Formula & Space group & Case & Theory & Remark & Result & experiment \\
\hline
FrNiBr3 & P6_3/mmc & Ni_{Br}^{0}, 30-atom supercell, referenced to the pure elements & DFT-HSE06 & doubtful: it includes the strain energy of another functional's geometry & energy of formation 4.13 eV & - \\
Ca6AgGa5 & Cmmm & (100) facet, film thickness 7.7 Å & BEEF-vdW & doubtful: the cells may differ in a second way, such as a distortion that only some of them made, so their differences needn't come from the stated change & near-Fermi-level density of states (DOS, window half-width ≈ 0.2 eV) 0.691 states/eV per atom & - \\
Ba2Pd2SeS3 & Pm & - & ωB97X & doubtful: it includes the strain energy of another functional's geometry & ΔH_mix relative to BaPdS2 (Cmcm) and BaPdSe2 (Cmcm) 6.499 meV/atom & - \\
Ti3Rh6Sn2Ge & Immm & - & DFT-PBEsol & - & near-Fermi-level density of states (DOS, window half-width ≈ 0.4 eV) 0.526 states/eV per atom; isotropic shear modulus μ (Hill approximation) 77.01 GPa; E_VRH 205.8 GPa; ω_max(Γ) of the simulation cell 266.9 1/cm; ΔH_mix relative to TiRh2Sn (I4/mmm) and TiRh2Ge (I4/mmm) -0.409 meV/atom; Hill-averaged Poisson ratio 0.336 & - \\
InGaN2 & Amm2 & - & DFT-HSE06 & - & computed largest gap near EF 1.411 eV; computed highest occupied to lowest unoccupied eigenvalue gap 1.411 eV & In0.5Ga0.5N (alloy, wurtzite, P63mc): band gap = 1.75 eV (film, 295 K, optical absorption) \\
indium germanate & Fd-3m & Au_{Ge}, 1 of 8 replaced & DFT-r2SCAN & - & unit-cell parameter a 9.804 Å; mean distance between the dopant and its 6 nearest neighbours 2.074 Å; lattice volume change on a per-atom basis 2.010 % & - \\
RhCo2Al4 & R-3m & (10-11) facet, film thickness 10.4 Å & vdW-DF & - & computed VBM–CBM gap 0.00 eV & - \\
Pb2CdSe2Te & P-3m1 & H_{i}^{0}, calculated in a cell of 24 atoms & DFT-r2SCAN & - & displacement d_max of the most displaced host atom 0.358 Å & - \\
PdSn6Bi2 & P31m & v_{Bi}^{0}, calculated in a cell of 27 atoms & DFT-PBEsol & - & average nearest-neighbor outward relaxation at the defect site -0.090 Å; displacement d_max of the most displaced host atom 0.200 Å & - \\
HfIrCoIn & F-43m & (110) facet, film thickness 6.7 Å & DFT (LDA) & - & magnetic moment per atom 0.00 Bohr magnetons per atom & - \\
La10Ag8ZnCu & I4/mmm & - & MACE-MPA-0 (machine-learned potential) & - & B0 47 GPa & - \\
Hf2VGe2 & P4/mbm & - & mBEEF & - & near-Fermi-level density of states (DOS, window half-width ≈ 0.4 eV) 0.581 states/eV per atom & - \\
SbSeCl & P6_3mc & two-dimensional crystal, number of layers: 1 & GW (G0W0 from HSE06) & - & computed VBM–CBM gap 2.81 eV & - \\
Mg2Au3Bi & P4/mmm & (101) surface, 12.7 Å film & DFT-r2SCAN & - & work function 3.79 eV & - \\
Co4Ni3Pd & P-6m2 & - & DFT-PBEsol & doubtful & magneto-crystalline anisotropy energy per atom (positive values indicate an easy axis) 0.076 meV/atom; magnetocrystalline anisotropy constant K (K > 0 for an easy axis) 1.106 MJ/m³ & - \\
Ti3S4Te2 & C2/m & - & optB88-vdW & - & enthalpy of formation -1.38 eV/atom & - \\